Simulation summary

At the HSE06 hybrid DFT level, HfIrCu (Cmcm) (remark: without LO-TO splitting) shows a maximum zone-center phonon frequency (no LO-TO splitting) of 232 1/cm.
According to LDA+U, C2FeSc (Amm2, No. 38) (in the ErFeC2 lattice) has a magnetic moment per atom of 0.1 μB per atom.
At the r2SCAN meta-GGA level, V4Nb4Mo (I4/mmm) shows a volume per atom of 16 Å³/atom.
According to HSE06+D3, C22H24S2 (P-1) (at 2 GPa) (remark: doubtful) has a harmonic average of the effective mass of holes over crystal directions of 2.177 m_e.
At the HSE06 hybrid DFT level, MnSe4TeZn4 (I-4, No. 82) shows a ΔHf of -0.8 eV per atom.
At the DFT (PBEsol) level, Ba3FeMn2O9 (P3m1, No. 156) shows a crystallographic density Dx of 6.679 g/cm³, a mean nearest-neighbor separation of 2.057 Å, an a-axis length of 5.527 Å, a c of 6.781 Å and a Ba-site bond length averaged over the 12 nearest neighbours of 2.766 Å.
According to DFT (PBEsol), AlFe2Mn (P4/mmm, No. 123) (in the MnFe2Ga lattice) has a mean nearest-neighbor separation of 2.507 Å and an Al-site bond length averaged over the 12 nearest neighbours of 2.538 Å.
When CaSO4 (Cmcm) is measured, the volume is 12.71 Å³/atom (diffraction). At the SevenNet-l3i5 (machine-learned potential) level, calcium sulfate (I41/a, No. 88) shows a volume per atom of 12 Å³/atom.
At the PET-MAD-S 1.6 (machine-learned potential) level, Na2HgSnS2Te2 (Fmm2) shows a softest optical mode frequency at q = 0 (negative if unstable) of 18.64 1/cm.
According to PET-OMat-S (machine-learned potential), MoNb4Zr4 (I4/mmm, No. 139) has a softest optical mode frequency at q = 0 (negative if unstable) of 32.15 1/cm.
According to vdW-DF-C09, C5Si6Sn (P3m1, No. 156) has a density of states within about 0.4 eV of the Fermi energy of 0.244 states/eV per atom.
At the DFT (PBEsol) level, FePd14Pt (Amm2, No. 38) shows a magnetic moment per atom of 0.5 μB per atom.
At the PBEsol+D3 level, Al2O4Sn (Cmcm, No. 63) shows an electron effective mass of 0.54 m_e.
At the r2SCAN meta-GGA level, AsGa2In2Sb3 (R-3m, No. 166) (-1.5% strain applied along the [0001] axis) shows a calculated band gap of 0.0 eV.
According to r2SCAN meta-GGA, Ta8Ni3Pt (Ibam) has a volume per atom of 16 Å³/atom.
According to SevenNet-0 (machine-learned potential), Ag2GeO4Pb (I222, No. 23) (16 GPa) has a volume per atom of 13 Å³/atom.